Calculated properties

AcLuSe<sub>3</sub> in Cmcm, #63 | HSE06 hybrid DFT | enthalpy of formation -2.2 eV atom⁻¹
Ta<sub>2</sub>O<sub>5</sub> in C2/m, #12 | PET-OMAD-S (machine-learned potential) (remark: without LO-TO splitting) | highest-frequency Γ mode without LO–TO splitting 982 cm^-1
PdNiSi<sub>2</sub> in Pmc2<sub>1</sub>, #26 | r2SCAN-L | average volume per atom 14 Å³/atom
KSnF3 in P21/m | DFT-LDA (remark: doubtful) | hole conductivity effective mass (directional harmonic mean) 2.694 m_0
ScMnCuPt in F-43m, #216 | HISS | frequency of the lowest Γ-point optical mode (negative values denote imaginary frequencies) 93.82 cm^-1
LiLuNiSn in F-43m, #216, under biaxial strain of +2% in the (001) plane | HSE06 hybrid DFT | D<sub>calc</sub> 8.709 g cm⁻³ | mean nearest-neighbour (NN) spacing 2.813 Å | min. Sn–1NN distance 2.813 Å | maximum first-shell Sn–neighbour separation r<sub>max</sub> 2.813 Å | out-of-plane strain normal to (001) -1.285 %
MgSc2HfN4 in P2/m, +3% uniaxial strain along [100], other dimensions held | r2SCAN meta-GGA | mean nearest-neighbour (NN) spacing 2.245 Å | min. Sc–1NN distance 2.235 Å | maximum first-shell Sc–neighbour separation r<sub>max</sub> 2.314 Å
AuAg4In in P2/m | HSE06 hybrid DFT | average volume per atom 18 Å³/atom
AuAsO<sub>4</sub> in C2/c, #15 | r2SCANh | calculated minimum direct band gap 3.291 eV
MnPtCoNi<sub>5</sub> in P4/mmm, #123 | r2SCAN meta-GGA | frequency of the lowest Γ-point optical mode (negative values denote imaginary frequencies) 121.2 cm^-1
Mg2GeO4 in Cmc21 | SCAN+rVV10 | hole conductivity effective mass (directional harmonic mean) 1.727 m_0
FrPdH in Cmcm, #63 | HSE06 hybrid DFT | frequency of the lowest Γ-point optical mode (negative values denote imaginary frequencies) 24.05 cm^-1
Mg<sub>2</sub>Y in I4/mmm, #139 | SCAN+rVV10 | average volume per atom 26 Å³/atom; vs experimental value: Mg2Y (P63/mmc): volume = 25.65 Å³/atom (diffraction)
SnSi<sub>4</sub>C<sub>5</sub> in I-4m2, #119 | GFN1-xTB (tight binding) | B<sub>0</sub> 196 GPa
Pd<sub>2</sub>PtAu in P4/mmm, #123 | HSE06 hybrid DFT | near-Fermi-level density of states (DOS, window half-width ≈ 0.2 eV) 0.966 states/eV per atom | mean Fermi velocity ⟨v<sub>F</sub>⟩ 3.793 10⁵ m/s | C<sub>11</sub> 261.2 GPa | C<sub>12</sub> 130.0 GPa | C<sub>13</sub> 173.2 GPa | C<sub>33</sub> 226.6 GPa
Hf3Ru2Pt in P4/mmm | PET-OMat-S (machine-learned potential) | B<sub>0</sub> 185 GPa
SrTaNO<sub>2</sub> in P4mm, #99 | HSE06 hybrid DFT | average volume per atom 13 Å³/atom
MoAl in P4/mmm | HSE06 hybrid DFT | frequency of the lowest Γ-point optical mode (negative values denote imaginary frequencies) 197.5 cm^-1
TiCuAl<sub>2</sub> in P4/mmm, #123 | r2SCAN meta-GGA | calculated energy gap 0.0 eV
Ge2SSe3 in Pm, on the lattice of Hf2SSe3 | r2SCAN+D3(BJ) (remark: without LO-TO splitting) | highest-frequency Γ mode without LO–TO splitting 308 cm^-1
Mg<sub>2</sub>Cd<sub>2</sub>Hg<sub>2</sub>TeS<sub>5</sub> in C2, #5, under uniaxial strain of -1.5% in the [010] direction | r2SCAN meta-GGA | strain-induced change in total energy 0.421 meV/atom | σ (uniaxial, tension positive) -0.333 GPa
wolframite-type GaTaO<sub>4</sub> | PET-OMat-S (machine-learned potential) | frequency of the lowest Γ-point optical mode (negative values denote imaginary frequencies) 110.8 cm^-1 | mean κ<sub>lat</sub> (T = 300 K) 7.322 W/m-K | average κ<sub>L</sub> at room temperature (isotopically pure) 7.337 W/m-K
Cu<sub>2</sub>SnTe<sub>3</sub> in Imm2, #44, under biaxial strain of -0.8% in the (001) plane | r2SCAN meta-GGA | near-Fermi-level density of states (DOS, window half-width ≈ 0.2 eV) 0.090 states/eV per atom | strain-induced change in total energy 0.738 meV/atom | average in-plane stress (tensile positive) -0.521 GPa
rhombohedral Sb, under biaxial strain of -0.5% in the (11-20) plane | DFT (PBEsol) (remark: doubtful: the k-mesh, or the interpolation on it, may be too coarse) | near-Fermi-level density of states (DOS, window half-width ≈ 0.2 eV) 0.076 states/eV per atom
IrPt<sub>2</sub>Ag in Pmmm, #47 | PET-OMat-S (machine-learned potential) | enthalpy of formation 0.1 eV atom⁻¹
WZ GaAs, under biaxial strain of -1.5% in the (11-20) plane | bond-order (force field) | strain-induced change in total energy 4.717 meV/atom | average in-plane stress (tensile positive) -2.236 GPa
Ba<sub>2</sub>ZrSnO<sub>6</sub> in Fm-3m, #225 | r2SCAN meta-GGA (remark: doubtful: the cell and its end members may not have kept one structure) | formation energy referenced to the Pm-3m phases of BaSnO<sub>3</sub> and BaZrO<sub>3</sub> -25.26 meV/atom
Cd<sub>2</sub>Be<sub>2</sub>SeTe<sub>3</sub> in P3m1, #156 | DFT (PBEsol) | enthalpy of formation -0.3 eV atom⁻¹
stannite Cu<sub>2</sub>ZnGeSe<sub>4</sub> in I-42m, #121 | DFT-LDA | enthalpy of formation -0.3 eV atom⁻¹
NbIr<sub>5</sub> in Cmmm, #65 | HSE06 hybrid DFT (remark: without LO-TO splitting) | highest-frequency Γ mode without LO–TO splitting 242 cm^-1
CsKLi2O2 in Cm, on the lattice of CsKIn2O2 | HSE06 hybrid DFT | calculated energy gap 2.2 eV
Zr4C2SbP in P-6m2 | r2SCAN+rVV10 | near-Fermi-level density of states (DOS, window half-width ≈ 0.2 eV) 0.472 states/eV per atom